Calculations on monoclinic TiHf2SeS5 (Cm, monoclinic) with HSE06+D3(BJ) (remark: doubtful: it includes the strain energy of another functional's geometry) yield a heat of formation of -1.68 eV/atom.
With HSE06, we obtain for tetragonal AlSb (P4_2/mnm, tetragonal) a softest optical mode frequency at q = 0 (negative if unstable) of 20.58 cm^-1.
With PET-OMat-S (machine-learned potential), we obtain for orthorhombic Pt5Mn (Cmmm, orthorhombic) (+2% biaxial strain parallel to (010)) a softest optical mode frequency at q = 0 (negative if unstable) of 90.66 cm^-1.
Calculations on rhombohedral V2Nb2C3 (R3m, rhombohedral) with PET-OMAD-S (machine-learned potential) yield a heat of formation of -0.52 eV/atom.
With r²SCAN, we obtain for rhombohedral Zn4MgS4Se (R3m, rhombohedral) (+1% biaxial strain parallel to (0001)) a static dielectric constant κ of 8.5.
With r²SCAN, we obtain for B1 SrO (under +1.2% shear between [001] and [110]) (remark: without LO-TO splitting) an ω_max(Γ) of 218 cm^-1. In experiments on unstrained SrO (Fm-3m), the highest zone-centre phonon is 224.2 cm⁻¹ (TO mode).
Calculations on AgSbS (C2/m) (at 4.5 GPa) with GGA-PBEsol yield a softest optical mode frequency at q = 0 (negative if unstable) of 46.89 cm^-1.
Calculations on tetragonal IrCoNbSi2 (I-4m2, tetragonal) with r²SCAN (remark: without LO-TO splitting) yield an ω_max(Γ) of 581 cm^-1.